Crystal, Space group, Case, Method, Remark, Result, lab value
Ag2PdSn, #216, -, DFT (PBEsol), -, density of electronic states g(E) within roughly 0.2 eV on either side of the Fermi level 0.332 states/eV per atom; average v_F 10.08 10⁵ m/s, -
epsilon-indium(II) selenide, #187, -, optB88-vdW, doubtful: the gap is so narrow that the bands may be crossed or inverted, computed lowest direct bandgap 0.102 eV, "band gap = 1.31 eV (4 K, near-band-edge photoluminescence peak)"
Mn2FeNi, #123, -, LAK, -, magnetization M 2.65 μB/atom, -
YSc2InN4, #12, -, DFT (PBEsol), -, unit-cell edge length a 10.85 Å; b 3.277 Å; c lattice constant 5.621 Å; volumetric mass density 5.891 g/cc; mean distance to the closest neighbouring atom 2.272 Å; conventional unit cell angle β 99.49 °, -
In2PSb, P-4m2, -, DFT (PBE), without LO-TO splitting, highest-frequency Γ mode without LO–TO splitting 261 cm-1, -
Mg2AuIn, #25, -2% biaxial strain in the (010) plane, DFT (PBE), -, average volume per atom 20.6 Å³ per atom, -
chalcopyrite zinc silicon diarsenide, -, -2% biaxial strain in the (100) plane, DFT (PBEsol), without LO-TO splitting, highest-frequency Γ mode without LO–TO splitting 403 cm-1, -
GaAlO3, #221, -, MS2, -, density of electronic states g(E) within roughly 0.2 eV on either side of the Fermi level 0.395 states/eV per atom, -
α-lithium metaaluminate, -, -2.4% biaxial strain in the (0001) plane, hybrid DFT (HSE06), -, computed lowest direct bandgap 8.911 eV, -
W2MoO9, #65, -, DFT (PBE), doubtful, conduction-band effective mass 0.23 m_0, -
Mg5Cd2O7, #12, -, DFT (PBEsol), -, average nearest-neighbor distance at the 6-coordinate Cd site 2.271 Å, -
ordered GeS1.5Se0.5, #156, -, r2SCAN+rVV10, doubtful: it includes the strain energy of another functional's geometry, E_form -0.28 eV per atom, -
hcp metallic silver, -, -, DFT (PBE), -, density of electronic states g(E) within roughly 0.2 eV on either side of the Fermi level 0.283 states/eV per atom; Voigt–Reuss–Hill shear modulus 28.18 GPa; VRH-averaged elastic modulus E 76.64 GPa; C11 138.1 GPa; C12 81.44 GPa; C13 59.10 GPa, "Ag (Fm-3m): shear modulus = 28 GPa (single crystal), Young's modulus = 83 GPa (polycrystal, annealed, commercial purity)"
In2GaAlS6, P-6m2, -, DFT (PBE), -, C33 136.7 GPa; C44 37.78 GPa; Voigt-Reuss-Hill Poisson ratio ν_VRH 0.327; longitudinal wave velocity of the polycrystalline aggregate 5.304 km/s; polycrystalline shear wave velocity 2.691 km/s; θ_D^el 323.2 K, -
Co2AgCu, #160, +1% biaxial strain in the (0001) plane, DFT (PBEsol), -, magnetization M 0.81 μB/atom, -
CoPtNi2Si4, #6, -1.2% biaxial strain in the (001) plane, GFN1-xTB (tight binding), doubtful: it relaxed to a cell whose proportions differ from the given one's by over 8%, elastic strain energy 2.307 meV atom⁻¹; average in-plane stress (σ_xx + σ_yy)/2 (tensile > 0) -2.155 GPa, -